DFT results

Calculations on NaNb3O5F6 [P6_322, #182] with r²SCANh yield a volume of 15.2 Å³/atom.
With DFT (r2SCAN), we obtain for Li2W4O8I3Br7 [P-1, #2] a volume of 24.5 Å³/atom.
Calculations on Fe2Al3Te2 [P2/m] with DFT (r2SCAN) yield a volume of 21.5 Å³/atom.
With r²SCAN+rVV10, we obtain for PbPtO3 [R-3] a volume of 15.5 Å³/atom.
With r²SCAN+rVV10, we obtain for the platinum telluride PtTe [R-3m, #166] a volume of 22.9 Å³/atom. In experiments on PtTe (R-3m), the volume is 22.65 Å³/atom (diffraction).
With HSEsol, we obtain for stannite Ag2ZnSiSe4 a volume of 23.5 Å³/atom.
With rev-vdW-DF2, we obtain for GeI2 [R-3m] a volume of 35.9 Å³/atom. In experiments on GeI2 (P-6m2), the volume is 32.94 Å³/atom (diffraction).
Calculations on the lead beryllium bromide PbBeBr4 [I4_1/amd, #141] with r²SCAN+rVV10 yield a volume of 30.2 Å³/atom.
Calculations on Lu7SbSe7 [F-43m, #216] with DFT (r2SCAN) yield a volume of 24.4 Å³/atom.
With DFT (r2SCAN), we obtain for intermetallic Zr3Ti2Pt3 [P6_3/mcm, #193] a volume of 18.4 Å³/atom.
Calculations on BaCe2O2Te2 [I4/mmm, #139] with DFT (r2SCAN) yield a volume of 26.0 Å³/atom.
With DFT (r2SCAN), we obtain for ZnAl2SiAs4 [I-42m, #121] a volume of 22.2 Å³/atom.
Calculations on the lithium vanadium nitride LiVN2 [I-42d, #122] with DFT (r2SCAN) yield a volume of 11.2 Å³/atom.
Calculations on NaGeBO3 [P6_3, #173] with hybrid DFT (HSE06) yield a volume of 17.8 Å³/atom.
With DFT (r2SCAN), we obtain for AlGeO3 [P-31m, #162] a volume of 11.7 Å³/atom.
Calculations on the cesium bismuth antimonide Cs2BiSb [P2_12_12_1, #19] with r²SCAN+rVV10 yield a volume of 47.7 Å³/atom.
Calculations on GeNS [Pbcn, #60] with DFT (r2SCAN) yield a volume of 16.7 Å³/atom.
With r²SCAN+rVV10, we obtain for Ag4Pd4Au2Po4Te7 [P-3m1, #164] a volume of 24.6 Å³/atom.
With DFT (r2SCAN), we obtain for K2Pd2Ge [R-3m] a volume of 33.8 Å³/atom.
Calculations on Na2MgBi2 [P4/nmm] with r²SCAN+rVV10 yield a volume of 29.0 Å³/atom.
With r²SCAN+U, we obtain for K2CoV2O7 [P-421m] a volume of 16.6 Å³/atom.
With r²SCAN+rVV10, we obtain for IrSbS [Pca2_1, #29] a volume of 18.5 Å³/atom. Experiment gives it a volume of 18.23 Å³/atom (diffraction).
With r²SCAN+rVV10, we obtain for Rb2CdSiTe4 [C2, #5] a volume of 38.4 Å³/atom.
With DFT (r2SCAN), we obtain for HfTaCo [P4/mbm] a volume of 16.3 Å³/atom.